Simulation summary

With PET-MAD-S 1.6+D3(BJ) (machine-learned potential), we obtain for cubic perovskite CsCdF3 (Pm-3m) a softest optical mode frequency at q = 0 (negative if unstable) of 83.82 cm-1.
With SevenNet-l3i5 (machine-learned potential), we obtain for Mn2AuZn (P4/mmm) (+2% uniaxial strain along [110]) (remark: doubtful: it relaxed to a cell whose proportions differ from the given one's by over 8%) an average volume per atom of 15.9 Å³ per atom.
Calculations on RbPb2I5 (I4/mcm, No. 140) with PBEsol+D3 (remark: doubtful) yield an effective mass of electrons of 0.36 mₑ.
With DFT-LDA, we obtain for ScZrRu3Ni3 (P-4m2) (at 7.5 GPa) an average volume per atom of 12.9 Å³ per atom.
Calculations on chalcopyrite CuInSe2 (I-42d, No. 122) with RPBE yield an average volume per atom of 27.5 Å³ per atom. Experiment gives it a volume of 24.24 Å³/atom (diffraction).
Calculations on Ga4Al4N7P (Cm, No. 8) (biaxially strained by -2.4% in the (010) plane) with MACE-MPA-0+D3(BJ) (machine-learned potential) yield an average volume per atom of 11.6 Å³ per atom.
Calculations on orthorhombic MgGeN2 (Pna2_1, No. 33) (biaxially strained by -3% in the (001) plane) with r2SCAN+rVV10 yield a calculated VBM–CBM gap of 3.70 eV. In experiments on MgGeN2 (Pna21), the band gap is 4.28 eV (film, optical transmittance).
Calculations on AgAl (R-3m, No. 166) with MACE-MPA-0 (machine-learned potential) yield a heat of formation of -0.05 eV atom⁻¹.
With GGA-PBEsol, we obtain for GeSiAs2O (Cc) a crystallographic density Dx of 4.340 g cm⁻³, an avg. NN distance rNN of 1.981 angstrom, an a of 10.53 angstrom, a b of 6.352 angstrom, a lattice parameter c of 6.099 angstrom and an angle β between the conventional lattice vectors a and c of 90.41 degrees.
Calculations on ordered Mg0.5Zn0.5O (Pmn2_1, No. 31) with GW (G₀W₀@PBE) yield a calculated VBM–CBM gap of 3.60 eV. In the lab, Mg0.5Zn0.5O (alloy) shows a band gap of 4.5 eV (film, metastable solid solution).
With GGA-PBE, we obtain for Cs3KAg2Sb2 (Pm, No. 6) an average volume per atom of 41.9 Å³ per atom.
With TPSS, we obtain for ZrN (Fm-3m) (on the lattice of NbN) (remark: doubtful) an average electron speed at the Fermi level of 11.24 10⁵ m/s.